First-principles data

Within r²SCAN, BiLaSrBaO6 (No. 2) is found to have a density of 6.73 g cm⁻³, a decomposition energy (negative if stable) of 11 meV atom⁻¹ and an E_coh per atom of 5.30 eV atom⁻¹.
Within r²SCAN, against HSE06's band edges, interstitial Zn in ZrO2 (P42/nmc) is found to have a donor depth below Ec of 0.78 eV and an ionization energy of the deepest defect level, measured from the nearer band edge of 0.78 eV.
Within r²SCAN, Mo2N (No. 194) is found to have a cell volume per atom of 12 A^3/atom. Experimentally, Mo2N (I41/amd) has a volume of 11.76 Å³/atom (diffraction).
the (130) Zr3As surface (No. 86) was studied in r²SCAN, where its workfunction equals 3.5 eV.
The (111) surface of Y2NiAlGe5 (Amm2) (no spin) was studied in r²SCAN, where its specific surface energy equals 1.1 J/m².
Within HSE, ZnCu2SiSe3S (No. 8) is found to have a cell volume per atom of 21 A^3/atom.
The (11-20) surface of MgZn2As2 (P-3m1) (atoms: as cut) was studied in HSE06, as a correction to r²SCAN+rVV10, where its HSE06-calculated ionization energy (IE) equals 4.19 eV and its electron affinity (EA) from the HSE06 hybrid functional equals 3.43 eV.
Within r²SCANh, OsBi8Sb3S16Br4 (No. 2) is found to have a cell volume per atom of 25 A^3/atom.
Within r²SCAN, the (11-21) surface of Sr5Bi3 (P63/mcm) (remark: perhaps lowered by a distortion) is found to have a specific surface energy of 0.6 J/m².
Within r²SCAN, the (112) surface of Pd8Au2Hg (C2/m) is found to have a workfunction of 5.2 eV.
Within r²SCAN, Zn2La3 (No. 127) is found to have a formation enthalpy of -0.2 eV atom⁻¹.
Within r²SCAN, BeZn2O3 (No. 36) is found to have a shear modulus of elasticity of 69 GPa and a Young's modulus E of 183 GPa.
Bi3Nd (No. 139) was studied in r²SCAN+rVV10, where its cell volume per atom equals 30 A^3/atom.
Within r²SCAN, the (103) Ga2TeSe2 surface (No. 109) is found to have a specific surface energy of 0.5 J/m².
A neutral Se vacancy in BaGdCuSe3 (Cmcm) was studied in r²SCAN+rVV10, where its vacancy-induced change in total magnetic moment equals 0.00 μB.
the (110) ordered ZnSe0.875S0.125 surface (No. 216) was studied in r²SCAN (remark: on the Zn4Se3S side of (110), next to S and Zn), where its r2SCAN H2* dissociation barrier equals 1.30 eV, its r2SCAN activation energy for H2 dissociation from the gas phase equals 1.241 eV, its r2SCAN energy of H2 fragments coadsorbed on neighboring sites equals 0.96 eV and its H2 dissociation TS energy (r2SCAN) equals 1.24 eV.
Within r²SCAN, ordered In0.75Al0.25N (No. 31) is found to have a shear modulus of elasticity of 71 GPa and a Young's modulus E of 185 GPa.
the (10-18) Ga2AgSc3 surface (No. 164) was studied in r²SCAN, where its workfunction equals 3.6 eV.
Within r²SCAN+rVV10, ZnNa2I4 (No. 62) is found to have a density of 4.06 g cm⁻³, a decomposition energy (negative if stable) of 8 meV atom⁻¹ and an E_coh per atom of 2.52 eV atom⁻¹.
ScFeLi2O4 (No. 119) was studied in r²SCAN+U, at 300 K with vibrations, where its finite-temperature volume V at 300 K (r²SCAN+U, vibrations included) equals 9.69 A^3/atom.
Within r²SCAN, NdTaO4 (C2/c) is found to have an electron polaron level below the CBM of 1.60 eV and a self-trapping energy EST for electrons of 0.58 eV.
Within r²SCAN, ZnMn2N (No. 11) is found to have a net magnetic moment μ of 0.0 μB per atom.
the (100) OsLaGe3 surface (No. 107) was studied in GGA-PBEsol, where its workfunction equals 4.2 eV.
the (100) CuGe2P3 surface (No. 9) was studied in r²SCAN+rVV10 (remark: may be polar), where its specific surface energy equals 1.1 J/m².